First-principles data

Ga2Al5P7 (gallium aluminum phosphide) [R3m, No. 160], Si(P) (site 5 of 7), 1 out of 21
functional: HSE
remark: doubtful: it includes the strain energy of another functional's geometry
energy of substitution: 3.15 eV

Ti4MoCo3 intermetallic [P4/mmm, No. 123], (110)-oriented surface, 6.4 Å slab
functional: r2SCAN+rVV10
surface energy per unit area: 2.47 J m⁻²

BaSrCaTaO6 [Cm, No. 8]
functional: r²SCAN
density of electronic states g(E) within roughly 0.4 eV on either side of the Fermi level: 0.880 states/eV per atom

Ca2ZnN2 (calcium zinc nitride) [I4/mmm, No. 139]
functional: r²SCAN
length of lattice vector a: 3.578 Å
unit-cell edge length c: 12.56 Å
density: 3.586 g/cm^3
average nearest-neighbour interatomic distance: 2.059 Å
minimum interatomic distance: 1.828 Å
experiment: a = 3.583, c = 12.658 Å (powder X-ray diffraction)

Ru2Ni3Si5 (ruthenium nickel silicide) [Cmmm, No. 65]
functional: revTPSS
remark: doubtful: it includes the strain energy of another functional's geometry
formation energy per atom: -0.54 eV per atom

In4PAs3 [Pmn21], (100) surface, 8.5 Å film
functional: HSE
average nearest-neighbour interatomic distance: 2.588 Å
film thickness measured between the outermost atomic centers: 7.061 Å
minimum interatomic distance: 2.519 Å

NbMoCoAl9 intermetallic [P312, No. 149], Nb(Al)^{0} (site 1 of 4), cell size N_atoms = 36
functional: HSE
remark: doubtful
total spin moment per cell: 7.542 Bohr magnetons

Zr6AlGaP (zirconium aluminum gallium phosphide) [P-6, No. 174]
functional: optB88-vdW
density of electronic states g(E) within roughly 0.4 eV on either side of the Fermi level: 0.976 states/eV per atom